monoclinic ordered Sc0.375In0.125Al0.5N (Pm), neutral aluminum vacancy (VAl) (site 3 of 4), 48-atom cell by DD-RSH-CAM -> calculated largest eigenvalue gap in the neighborhood of the Fermi level 1.226 eV, calculated occupied-unoccupied gap 0.852 eV, net spin magnetisation per cell 3 μ_B, maximum spin magnetic moment on a single atom 0.628 μ_B
Ir4Rh4Ni, (110) film, about 11 Å thick (on the ordered crystal's own axes) by PBEsol -> density of electronic states g(E) within roughly 0.2 eV on either side of the Fermi level 1.292 states/eV per atom
In3GaP4 (I-42m), (100) surface, 5.8 Å film by MS-PBEl -> calculated direct band gap 1.244 eV [experimental value: In0.75Ga0.25P (P63mc): band gap = 1.6 eV (nanostructure, 10 K, photoluminescence assigned to band-to-band emission)]
scheelite-type ScVO4 (I41/a) by HSE06 -> average volume per atom 10 Å^3/atom [experimental value: ScVO4 (I41/amd): volume = 11.79 Å³/atom (296 K, diffraction)]
rhombohedral Ca1 F6 Pt1 (R-3), lutetium-for-calcium substitution (LuCa), 1 in 4 by WC -> net spin magnetisation per cell 1 μ_B, maximum spin magnetic moment on a single atom 0.209 μ_B
tetragonal As2 Fe4 Y1 (P42/mnm) by PBEsol+DMFT -> largest paramagnetic-state d-shell local moment at long times 1.460 μ_B, largest instantaneous d-shell magnetic moment 2.221 μ_B
rhombohedral C4 Hf1 Mo1 Zr2 (R3m) by r2SCAN+SOC -> calculated band-gap energy 0.0 eV
monoclinic Mo3 Se6 Te2 V1 (Cm), aluminum-for-molybdenum substitution (Al_{Mo}) (next to 6 Se), 1 in 6 by HSE06+D3(BJ) -> net spin magnetisation per cell 4.807 μ_B, maximum spin magnetic moment on a single atom 1.541 μ_B
orthorhombic Ga1 Pd2 Sr2 (Immm), (100)-oriented surface, 6.5 Å film by r2SCAN -> surface energy per unit area 0.8 J m-2
rhombohedral Ba1 Co1 La2 (R3m), (11-20)-oriented surface, 4.1 Å film by HSE06 (remark: doubtful) -> work function φ 2.6 eV
orthorhombic Co1 Ge1 Ni1 (Pmc21), (100)-oriented surface, 9.4 Å film by r2SCAN -> mean nearest-neighbor separation 2.374 Å, height difference between the highest and lowest nuclei in the film 8.077 Å, minimum nearest-neighbour distance 2.337 Å
Li2BaSiTe4 (I-42m), (100) surface, 3.7 Å film by PBEsol -> electron affinity χ 3.7 eV